| formula | space group | system | method | result | experimental value |
|---|---|---|---|---|---|
| PbHg2Te3 | P-3m1, #164 | - | DFT-r2SCAN | a-axis lattice constant 4.414 Å; lattice parameter c 10.76 Å; crystallographic density Dx 9.070 g cm⁻³; avg. NN distance rNN 3.093 Å; minimum first-shell distance around Te 3.056 Å; maximum distance from Te to its first-shell neighbors 3.201 Å | - |
| Al5N2PAs2 | R3m, #160 | R3m ordering, 20% unlike pairs | DFT-r2SCAN | a-axis lattice constant 3.614 Å; lattice parameter c 44.99 Å; crystallographic density Dx 3.365 g cm⁻³; avg. NN distance rNN 2.129 Å | - |
| MoW6 | C2/m, #12 | - | DFT-r2SCAN | a-axis lattice constant 18.22 Å; cell parameter along the b axis 4.481 Å; lattice parameter c 2.747 Å; crystallographic density Dx 17.85 g cm⁻³; avg. NN distance rNN 2.744 Å; angle β between the conventional lattice vectors a and c 95.80 degrees | - |
| C20H20S2 | P-1, #2 | under 0.5 GPa | HSE06+D3 | a-axis lattice constant 4.509 Å; cell parameter along the b axis 7.647 Å; lattice parameter c 11.39 Å; crystallographic density Dx 1.399 g cm⁻³; avg. NN distance rNN 1.175 Å; minimum first-shell distance around C 1.082 Å | - |
| Sc3VRu4 | R-3m, #166 | - | DFT-r2SCAN | a-axis lattice constant 4.444 Å; lattice parameter c 21.78 Å; crystallographic density Dx 7.889 g cm⁻³; avg. NN distance rNN 2.625 Å | - |
| Sb6SeTe8 | P3m1, #156 | - | r2SCAN+rVV10 | a-axis lattice constant 4.265 Å; lattice parameter c 30.66 Å; crystallographic density Dx 6.294 g cm⁻³; avg. NN distance rNN 3.011 Å | - |
| Sn4GeTe5 | I4, #79 | - | DFT-PBEsol | a-axis lattice constant 9.808 Å; lattice parameter c 6.239 Å; crystallographic density Dx 6.560 g cm⁻³; avg. NN distance rNN 2.984 Å | - |
| C3ClN | P21/m, #11 | under 3 GPa | HSE06+D3 | a-axis lattice constant 4.736 Å; cell parameter along the b axis 5.633 Å; lattice parameter c 5.786 Å; crystallographic density Dx 1.865 g cm⁻³; avg. NN distance rNN 1.264 Å | - |
| Ti2PtAl3 | P63/mmc, #194 | - | DFT-PBEsol | a-axis lattice constant 5.142 Å; lattice parameter c 8.062 Å; crystallographic density Dx 6.688 g cm⁻³; avg. NN distance rNN 2.637 Å; minimum first-shell distance around Pt 2.525 Å; maximum distance from Pt to its first-shell neighbors 2.525 Å | - |
| chalcopyrite CdSnAs2 | I-42d, #122 | -1.5% (001) biaxial strain | DFT-r2SCAN | a-axis lattice constant 6.053 Å; lattice parameter c 12.24 Å; crystallographic density Dx 5.642 g cm⁻³; avg. NN distance rNN 2.625 Å; minimum first-shell distance around Cd 2.643 Å; maximum distance from Cd to its first-shell neighbors 2.643 Å | unstrained CdSnAs2 (chalcopyrite, I-42d): a = 6.099, c = 11.926 Å (powder XRD), density = 5.72 g/cm³ |
| In2Ga2P3As | Pm, #6 | +0.75% (001) biaxial strain | DFT-r2SCAN | a-axis lattice constant 7.058 Å; cell parameter along the b axis 4.078 Å; lattice parameter c 7.032 Å; crystallographic density Dx 4.674 g cm⁻³; avg. NN distance rNN 2.441 Å; minimum first-shell distance around P 2.372 Å | - |
| D019 V3Sn | - | -1.5% (0001) biaxial strain | DFT-r2SCAN | a-axis lattice constant 5.535 Å; lattice parameter c 4.555 Å; crystallographic density Dx 7.462 g cm⁻³; avg. NN distance rNN 2.575 Å; minimum first-shell distance around Sn 2.771 Å; maximum distance from Sn to its first-shell neighbors 2.870 Å | unstrained V3Sn (P63/mmc): a = 5.694, c = 4.555 Å (diffraction) |
| ZrCo2P2 | I4/mmm, #139 | - | DFT-PBEsol | a-axis lattice constant 3.660 Å; lattice parameter c 9.284 Å; crystallographic density Dx 7.240 g cm⁻³; avg. NN distance rNN 2.312 Å | - |
| Sc2ZnSb4 | P-4m2, #115 | +0.8% (001) biaxial strain | DFT-r2SCAN | a-axis lattice constant 4.210 Å; lattice parameter c 9.662 Å; crystallographic density Dx 6.229 g cm⁻³; avg. NN distance rNN 2.871 Å; minimum first-shell distance around Sb 2.643 Å; maximum distance from Sb to its first-shell neighbors 3.145 Å | - |
| Ni2CuSn4 | R-3m, #166 | - | DFT-r2SCAN | a-axis lattice constant 4.179 Å; lattice parameter c 25.92 Å; crystallographic density Dx 8.334 g cm⁻³; avg. NN distance rNN 2.577 Å; minimum first-shell distance around Cu 2.498 Å; maximum distance from Cu to its first-shell neighbors 2.744 Å | - |
| Zr3Co2Cu3 | P-62m, #189 | [0001] axis strained uniaxially by -0.75% | DFT-r2SCAN | a-axis lattice constant 6.681 Å; lattice parameter c 3.224 Å; crystallographic density Dx 7.759 g cm⁻³; avg. NN distance rNN 2.583 Å; minimum first-shell distance around Co 2.581 Å; maximum distance from Co to its first-shell neighbors 2.671 Å | - |
| Pd2CuSn | Fm-3m, #225 | - | DFT-r2SCAN | a-axis lattice constant 6.275 Å; crystallographic density Dx 10.62 g cm⁻³; avg. NN distance rNN 2.717 Å | Pd2CuSn (cabriite, Pmmm): density = 11.1 g/cm³ (directly measured, natural mineral) |
| Sn2MgO3 | Pmn21, #31 | - | DFT-r2SCAN | a-axis lattice constant 3.330 Å; cell parameter along the b axis 4.840 Å; lattice parameter c 14.25 Å; crystallographic density Dx 4.480 g cm⁻³; avg. NN distance rNN 1.992 Å; minimum first-shell distance around Mg 1.908 Å | - |
| Sn3O4 | P21/c, #14 | - | r2SCAN+rVV10 | a-axis lattice constant 8.125 Å; cell parameter along the b axis 4.846 Å; lattice parameter c 5.762 Å; crystallographic density Dx 6.172 g cm⁻³; avg. NN distance rNN 2.070 Å; angle β between the conventional lattice vectors a and c 94.83 degrees | - |
| Y4Zn3Ga | R-3m, #166 | - | DFT-r2SCAN | a-axis lattice constant 5.039 Å; lattice parameter c 24.74 Å; crystallographic density Dx 5.690 g cm⁻³; avg. NN distance rNN 3.060 Å; minimum first-shell distance around Ga 3.087 Å; maximum distance from Ga to its first-shell neighbors 3.093 Å | - |
| Pt2Ni3Al5 | C2/m, #12 | +1.5% (001) biaxial strain | DFT-r2SCAN | a-axis lattice constant 12.97 Å; cell parameter along the b axis 4.185 Å; lattice parameter c 5.104 Å; crystallographic density Dx 8.864 g cm⁻³; avg. NN distance rNN 2.498 Å; minimum first-shell distance around Ni 2.462 Å | - |
| La5Cd2Sn | I4/mcm, #140 | - | DFT-r2SCAN | a-axis lattice constant 8.820 Å; lattice parameter c 13.33 Å; crystallographic density Dx 6.648 g cm⁻³; avg. NN distance rNN 3.267 Å; minimum first-shell distance around La 3.278 Å; maximum distance from La to its first-shell neighbors 3.523 Å | - |
| MnCu4Hg5 | P4/mmm, #123 | +1.2% (001) biaxial strain | DFT-r2SCAN | a-axis lattice constant 3.177 Å; lattice parameter c 16.62 Å; crystallographic density Dx 12.99 g cm⁻³; avg. NN distance rNN 2.781 Å; minimum first-shell distance around Hg 2.762 Å; maximum distance from Hg to its first-shell neighbors 3.636 Å | - |
| BaSrY2O5 | P-1, #2 | +1.5% (001) biaxial strain | DFT-r2SCAN | a-axis lattice constant 6.568 Å; cell parameter along the b axis 6.622 Å; lattice parameter c 8.154 Å; crystallographic density Dx 5.254 g cm⁻³; avg. NN distance rNN 2.328 Å; minimum first-shell distance around Y 2.204 Å | - |